At the HSE06@PBE level, the (010) surface plane of LiC2HO2 in P-1 (14.1 Å slab) shows a theoretical smallest direct gap of 4.487 eV.

According to r2SCAN0+SOC, S incorporated on the O sublattice (site 2 of 3) in orthorhombic barium metasilicate (1 out of 24) has a theoretical widest gap near the Fermi level of 6.656 eV and a theoretical gap between filled and empty levels of 6.656 eV.

According to PET-MAD-S 1.6 (machine-learned potential), ZrTaNb2 in P4/mmm has an elastic constant C44 of 34.64 GPa and a Poisson's ratio (Hill average) of 0.368.

At the MGGAC level, Hf2VN3 in P-3m1 (remark: doubtful) shows a density of states within about 0.4 eV of the Fermi level of 0.520 states/eV per atom.

According to optB88-vdW, SrPdF6 in R-3m (remark: doubtful) has an electron effective mass of 1.81 m_e.

According to HSEsol, the (110) surface of WFePt2 in P4/mmm (5.8 Å film) has a density of states within about 0.2 eV of the Fermi level of 0.452 states/eV per atom, a spin polarisation near the Fermi level of -23.27 % and a largest spin moment on one atom of 3.583 μB.

At the r2SCAN level, the (010) surface plane of Sr2Ga2Ge in C2/m (8.4 Å slab) shows a surface energy of 0.78 J/m2.

At the HSE06 level, In2GeSTe2 in P3m1 shows a density of states within about 0.4 eV of the Fermi level of 0.223 states/eV per atom.

According to PBEsol+D3, the (100) surface of K4AgCl5 in I4 (4.8 Å film) (remark: doubtful: it includes the strain energy of another functional's geometry) has a surface energy of 0.35 J/m2.

At the LDA level, the (100) surface plane of In2AlPAs2 in I-4m2 (6.2 Å slab) shows a theoretical band gap of 0.43 eV.

According to PBEsol, a neutral H interstitial in CsLiHgF6 in P312 (27-atom cell) (remark: doubtful: the cells may differ in a second way, such as a distortion that only some of them made, so their differences needn't come from the stated change) has a density of states within about 0.4 eV of the Fermi level of 0.447 states/eV per atom.

At the r2SCAN level, Ga incorporated on the Ge sublattice (site 1 of 3) in Y2Ni3TiGe4 in C222 (1 out of 12) shows a density of states within about 0.4 eV of the Fermi level of 0.471 states/eV per atom.

At the PBEsol level, Zr4Cr2Ti5Mn in Amm2 shows a mean distance from Ti to its 12 nearest neighbours of 2.861 Å.

According to HSE06, a 2D sheet of ScSb3Se4Te2 has a theoretical band gap of 1.33 eV.

According to HSE06, the (110) surface plane of MnBiO4 in I41/amd (5.1 Å slab) has a magnetic moment of 0.33 μB/atom.

At the r2SCAN+rVV10 level, Y2IrNi in P21/m shows a density of states within about 0.2 eV of the Fermi level of 0.545 states/eV per atom.

According to MACE-MPA-0 (machine-learned potential), TiIrRhAl in Imm2 has a bulk modulus of 234 GPa.

At the HSE06 level, the (110) surface of V3W in Fm-3m (10.6 Å film) (remark: doubtful: it includes the strain energy of another functional's geometry) shows a surface energy of 2.92 J/m2.

According to r2SCAN, Hf incorporated on the Ta sublattice (site 4 of 4) in Ta4Cr2C3 in P3m1 (1 out of 16) has a density of states within about 0.4 eV of the Fermi level of 0.423 states/eV per atom.

According to r2SCAN+rVV10, YSc5InN7 in R3m has a theoretical widest gap near the Fermi level of 0.661 eV and a theoretical gap between filled and empty levels of 0.661 eV.

At the PBEsol level, the (100) surface plane of Cs2MgBr4 in I4/mmm (8.0 Å slab) shows a theoretical smallest direct gap of 3.653 eV.

At the HISS+SOC level, a neutral Y-on-vanadium antisite in Y2VIr3 in R-3m (24 atoms/cell) shows a density of states within about 0.4 eV of the Fermi level of 0.408 states/eV per atom.

According to MVS, a neutral vacancy on the Rb sublattice in ferroelectric rubidium dihydrogen phosphate in Fdd2 (32 atoms/cell) has a net spin moment of the cell of 1 μB and a largest spin moment on one atom of 0.207 μB.

At the HSE06 level, La2CN3Cl in Cmmm shows a lattice constant a of 9.640 Å, a lattice constant b of 13.41 Å and a lattice constant c of 3.942 Å. When La2CN3Cl (Cmmm) is measured, a = 13.391, b = 9.634, c = 3.957 Å (single crystal, 293 K, single-crystal X-ray diffraction, on the paper's own axes).

At the SOGGA level, CoNi2Zn in I4/mmm shows a density of states within about 0.2 eV of the Fermi level of 1.223 states/eV per atom, a mean Fermi velocity of 2.093 10⁵ m/s, a spin polarisation near the Fermi level of -70.87 % and a largest spin moment on one atom of 1.565 μB.

At the r2SCAN level, TiNb2Ru3 in P-3m1 shows a density of states within about 0.2 eV of the Fermi level of 1.253 states/eV per atom.

At the optB88-vdW level, W incorporated on the Sc sublattice in ScNiZn4 in Pmma (1 out of 4) shows a density of states within about 0.4 eV of the Fermi level of 0.449 states/eV per atom.

At the PBEsol level, Bi incorporated on the Zr sublattice in zirconium monosulfide in P4/nmm (1 out of 16) shows a density of states within about 0.4 eV of the Fermi level of 0.574 states/eV per atom.

At the HSE06 level, a neutral vacancy on the As sublattice (8-fold site) in Ca2La4As3N2 in I4/mmm (33-atom simulation cell, with respect to the elemental phases) (remark: doubtful: it includes the strain energy of another functional's geometry) shows a formation energy of 4.31 eV.

According to LDA, the (100) surface plane of Mg2Ru2P in P4/mbm (12.0 Å slab) has a density of states within about 0.2 eV of the Fermi level of 0.459 states/eV per atom.

According to BEEF-vdW, a neutral vacancy on the F sublattice in WPO4F in C2/c (28 atoms/cell) has a density of states within about 0.4 eV of the Fermi level of 0.494 states/eV per atom.

At the HISS level, the (100) surface of Ga4GeSb2Te in I-42m (6.0 Å film) (remark: doubtful: it includes the strain energy of another functional's geometry) shows a surface energy of 0.73 J/m2.